Calculations on Cd5S3Te2 in No. 119 (ε_[001] = -2.25%, uniaxial) with r²SCAN yield a lowest optical phonon at the zone centre (negative if imaginary) of 28.54 cm⁻¹.
Calculations on AlMo5PtRu in No. 25 with r²SCAN yield a density of states within about 0.2 eV of the Fermi level of 0.589 states/eV per atom.
With BLYP, we obtain for In2MgTe4 in No. 111 (remark: doubtful) a mean electronic relative permittivity of 8.863 and a long-wavelength refractive index (mean over directions) of 2.977.
As measured, unstrained SSeTa (phase not stated) has a band gap of 0 eV (a metal, no gap). With HSE12s, we obtain for SSeTa in No. 10 (in the PtSeS lattice) a calculated band gap of 0.0 eV.
With r²SCAN, we obtain for Ca3Se2Te in No. 164 an energy of formation of -2.2 eV/atom.
With r²SCAN, we obtain for BaPtSO6 in P312 a calculated band gap of 2.6 eV.
Calculations on Mn3Pb in No. 99 with WC yield a density of states within about 0.4 eV of the Fermi level of 0.923 states/eV per atom and a largest spin moment on one atom of 2.890 μB.
As measured, unstrained Se (P3221) has a smallest direct gap of 1.95 eV (at an unstated temperature). Calculations on trigonal Se in P3121 (+1.5% uniaxial strain along [1-100], other dimensions held) with HSE06+D3 yield a calculated smallest direct gap of 2.447 eV.